Calculated properties

Rb2Pb2AsP [R3m] by HSE06 => cell volume per atom 34.7 Å3/atom
Au2Ni [I4/mmm, #139] by r2SCAN => cell volume per atom 15.2 Å3/atom
GaInAg2O4 [P-3m1, #164] by WC => cell volume per atom 13.3 Å3/atom
YbIrIn5 [P4/mmm] by PBEsol => cell volume per atom 22.3 Å3/atom; vs lab value: volume = 22.57 Å³/atom (diffraction)
Mo [Im-3m] by LAK => cell volume per atom 16.3 Å3/atom; vs lab value: volume = 15.58 Å³/atom (diffraction)
InAl5Sb6 [Pm], +1% biaxial strain in the (001) plane by PBEsol => cell volume per atom 30.6 Å3/atom
AlRu2Nb [P4/mmm, #123], P4/mmm chemical order, 33% hetero-pairs by PET-OMat-S (machine-learned potential) => cell volume per atom 14.9 Å3/atom; vs lab value: AlRu2Nb (Fm-3m): volume = 14.43 Å³/atom (diffraction)
perovskite KNiF3 [Pm-3m], +0.75% biaxial strain in the (001) plane by r2SCAN => cell volume per atom 12.9 Å3/atom
GaNbZrC [P3m1, #156] by r2SCAN+rVV10 => cell volume per atom 15.5 Å3/atom
Cd2RuZr6 [P-62m, #189] by OFR2 => cell volume per atom 21.2 Å3/atom
tantalum disulfide (TaS2) [R-3m, #166] by vdW-DF-cx => cell volume per atom 19.0 Å3/atom; vs lab value: TaS2 (Fmm2): volume = 35.06 Å³/atom (diffraction)
Ga3Np [P4/mmm, #123] by PET-OMat-S (machine-learned potential) (remark: not the ground state) => cell volume per atom 19.5 Å3/atom
InTi3N [Pm-3m, #221] by r2SCAN => cell volume per atom 14.7 Å3/atom
CdLuCsSe3 [Cmcm, #63] by optB88-vdW => cell volume per atom 31.1 Å3/atom
In5GaSb6 [P3m1], at 4 GPa by r2SCAN => cell volume per atom 31.7 Å3/atom
NaLiB2C2 [P-6m2], +2% uniaxial strain along [0001] by r2SCAN => cell volume per atom 8.7 Å3/atom
ZnZr6Sb2 [P-62m, #189], 2 GPa by vdW-DF2 => cell volume per atom 23.0 Å3/atom
NbTa2Hf3N6 [P3m1, #156] by r2SCAN => cell volume per atom 11.0 Å3/atom
Ti2CaBaO6 [Pmm2, #25], biaxially strained by +2.4% in the (100) plane by PBEsol => cell volume per atom 12.5 Å3/atom
CdHg3S2Se2 [R-3m, #166] by PBEsol => cell volume per atom 21.5 Å3/atom
Ru2Ta2C3 [C2/m] by r2SCAN => cell volume per atom 11.8 Å3/atom
Sn2ZnCdNa4 [C2/m, #12] by LDA => cell volume per atom 24.8 Å3/atom
HfCrNaTe4 [Cm, #8] by PBEsol => cell volume per atom 29.6 Å3/atom
Al2PtRu2IrMn2 [P-4m2, #115] by PBEsol => cell volume per atom 13.3 Å3/atom
cubic Pb2ScNbO6 [Fm-3m] by HSE06 => cell volume per atom 13.4 Å3/atom
SnMg2S4 [I-42m, #121], biaxially strained by +2.4% in the (100) plane by SevenNet-0 (machine-learned potential) => cell volume per atom 26.2 Å3/atom
SO2 [Aea2], at 2 GPa by PBEsol+D3 => cell volume per atom 13.5 Å3/atom; vs lab value: SO2 (Aea2) at ambient pressure: volume = 18.45 Å³/atom (143 K, diffraction)
Co4EuAs3 [P4/mmm, #123] by PBEsol => cell volume per atom 14.8 Å3/atom
Sn6Cu3Ag2Fe [P3m1, #156] by PBEsol => cell volume per atom 19.4 Å3/atom
Fe5Mn2Ti [I4/mmm, #139], biaxially strained by +1.5% in the (001) plane by r2SCAN (remark: doubtful) => cell volume per atom 13.3 Å3/atom
ordered LuTe0.5S0.5 [R-3m, #166] by SCAN+rVV10 => cell volume per atom 22.6 Å3/atom
Er3GaO [Pm-3m] by MACE-MPA-0 (machine-learned potential) => cell volume per atom 20.4 Å3/atom